Computed values

Formula, Space group, Method, Result, measured
tetragonal Heusler Rh2CoSb, -, r2SCAN+rVV10, atomic volume 14 Å3/atom, -
infinite-layer EuNiO2, -, DFT (r2SCAN), bulk modulus 153 GPa, -
aluminum phosphate tridymite, "P63mc, No. 186", r2SCAN+U, calculated energy gap 6.0 eV, AlPO4 (phase not stated): optical gap = 8.1 eV
CsRbSe, "P4/nmm, No. 129", r2SCAN+rVV10, shear modulus G 6 GPa; modulus of elasticity 15 GPa, -
LiMnRe3O12, "P1, No. 1", r2SCAN+U, maximum local magnetic moment 4.19 μB; magnetization 0.00 T; energy by which FM order is favored over the best competing order -2.4 meV per magnetic atom, -
ScAl2CON, "R-3m, No. 166", hybrid DFT (HSE06), calculated direct band gap 1.92 eV, -
Li2ZnHfO4, "I-4m2, No. 119", PBE0, calculated direct band gap 6.35 eV; D_calc 6.72 g/cm3; energy relative to competing phases 55 meV/atom, -
UPd2Ge2, "I4/mmm, No. 139", DFT-PBE, magnetic moment 0.0 μ_B/atom, -
PaPtSi, "P63/mmc, No. 194", DFT (r2SCAN), E_form -1.0 eV atom⁻¹, -
Ag2ReICl5, "Imma, No. 74", r2SCAN+rVV10, magnetic moment 0.0 μ_B/atom, -
PdPtI4, "P21, No. 4", hybrid DFT (HSE06), calculated energy gap 1.4 eV, -
RbNpO3, "Pm-3m, No. 221", DFT (r2SCAN), E_form -2.9 eV atom⁻¹, -
CsLiMnO3, "Cmcm, No. 63", r2SCAN+U, maximum local magnetic moment 2.59 μB; magnetization 0.00 T; energy by which FM order is favored over the best competing order -85 meV per magnetic atom, -
Ba2BiO3I, "P1, No. 1", r2SCANh, atomic volume 29 Å3/atom, -
InP (indium phosphide), "P42/mnm, No. 136", r2SCAN+rVV10, calculated direct band gap 1.20 eV, "InP (sphalerite, F-43m): band gap = 1.35 eV (at Γ)"
Ta2Te3, "C2/m, No. 12", DFT (r2SCAN), N(EF) divided by the mean N(E) on the emptier side 1.04; average density of states on the emptier side 0.31 per eV per atom, -
MgMnTc2O6, "R3, No. 146", r2SCAN+U, magnetization allowing for noncollinear spins 0.17 T; EFM − E_min (minimum over collinear and non-collinear orders) 137 meV per magnetic atom, -
ZnS2O7 (zinc disulfate), "P21, No. 4", DFT-PBE, D_calc 2.85 g/cm3; energy relative to competing phases -24 meV/atom; E_coh per atom 4.19 eV atom⁻¹, -
Na5LaSe4, "I222, No. 23", r2SCAN+rVV10, magnetic moment 0.0 μ_B/atom, -
SbSe7I, "P-1, No. 2", r2SCAN+D4, D_calc 4.73 g/cm3; energy relative to competing phases 63 meV/atom, -
PbW3O9, Amm2, DFT (r2SCAN), D_calc 8.15 g/cm3; energy relative to competing phases 26 meV/atom; E_coh per atom 6.17 eV atom⁻¹; DOS at the Fermi level 0.28 per eV per atom, -
Fe2O3 (ferric oxide), "P1, No. 1", r2SCAN+U, atomic volume 11 Å3/atom, Fe2O3 (R-3c): volume = 10.04 Å³/atom (diffraction)
Na7Fe2O2Cl9, "C2/m, No. 12", r2SCAN+U, maximum local magnetic moment 3.78 μB; magnetization 0.00 T; energy by which FM order is favored over the best competing order -109 meV per magnetic atom, -
YAlGe, "Cmcm, No. 63", DFT (r2SCAN), shear modulus G 62 GPa; modulus of elasticity 150 GPa, -